Calculated properties

| Crystal | Space group | Theory | Remark | Result | measured |
|---|---|---|---|---|---|
| orthorhombic WTi3B6 | Amm2 | r2SCAN | - | mass per unit volume 7.08 g/cc; decomposition energy (negative if stable) 19 meV atom⁻¹; energy of cohesion 6.90 eV/atom; Fermi-level density of states 0.11 per eV per atom | - |
| LiZnVO4 | Pc | r2SCAN | - | V/N 12.9 Å^3/atom | - |
| rhombohedral GaIr4Mn2Li | R-3m | r2SCAN | - | magnetic moment per atom 0.00 μ_B/atom | - |
| Na2VCl4 | Cmmm | r2SCAN+U | the magnetic order is undecided | magnetic moment per atom 0.43 μ_B/atom | - |
| Cl4O3 | P-1 | r2SCAN | - | V/N 22.5 Å^3/atom | - |
| rhombohedral VBr3 | R-3c | r2SCAN+U | - | magnetic moment per atom 0.50 μ_B/atom | - |
| β-NaFeO2-type GaLiS2 | - | r2SCAN+rVV10 | - | magnetic moment per atom 0.00 μ_B/atom | - |
| LuCd2NbO6 | R3 | HSE06 | - | calculated smallest direct gap 4.71 eV; mass per unit volume 7.42 g/cc; decomposition energy (negative if stable) 27 meV atom⁻¹ | - |
| tetragonal Ni2KAs2 | I4/mmm | r2SCAN | - | mass per unit volume 5.06 g/cc; decomposition energy (negative if stable) 16 meV atom⁻¹; energy of cohesion 3.62 eV/atom; Fermi-level density of states 0.53 per eV per atom | - |
| Sc2H | P3m1 | PBE | - | mass per unit volume 2.92 g/cc; energy of cohesion 3.83 eV/atom; Fermi-level density of states 0.83 per eV per atom | - |
| rock-salt KBr | - | r2SCAN+rVV10 | - | formation enthalpy -1.98 eV/atom | formation enthalpy -392.1 kJ/mol, or -2.032 eV/atom (298 K, thermochemical tables) |
| spinel CdAl2S4 | Fd-3m | PBE | - | formation enthalpy -0.97 eV/atom | - |
| Ruddlesden-Popper ZrBa2O4 | - | r2SCANh | - | V/N 16.8 Å^3/atom | volume 17.16 Å³/atom (diffraction) |
| Lu2ScCoC4 | Immm | r2SCAN | - | V/N 11.9 Å^3/atom | - |
| RbSb | P3121 | r2SCAN+rVV10 | - | V/N 43.9 Å^3/atom | RbSb (P21/c): volume 41.24 Å³/atom (293 K, diffraction) |
| α-CdSO4 | - | r2SCAN | - | calculated VBM–CBM gap 4.00 eV | - |
| rhombohedral CoCs2SiO5 | R3m | r2SCAN+U | - | mass per unit volume 3.62 g/cc; decomposition energy (negative if stable) 123 meV atom⁻¹ | - |
| tetragonal Rh2NiMgB | P4/mbm | r2SCAN | - | magnetic moment per atom 0.16 μ_B/atom | - |
| cubic HgRb2Te | Fm-3m | r2SCAN+rVV10 | - | shear modulus 10 GPa; elastic modulus 25 GPa | - |
| Ba2NiO3 | Cmcm | r2SCAN+U | - | mass per unit volume 5.95 g/cc; decomposition energy (negative if stable) 39 meV atom⁻¹ | - |
| rhombohedral NbYCa2O6 | R3 | r2SCANh | - | V/N 13.6 Å^3/atom | - |
| monoclinic IrNi3Li2O8 | C2/m | r2SCAN+U | - | V/N 10.1 Å^3/atom | - |
| Be6As3P | P42/nmc | r2SCAN | - | calculated VBM–CBM gap 0.88 eV | - |
| CrFeNi2 | Pmma | r2SCAN | - | formation enthalpy -0.02 eV/atom | - |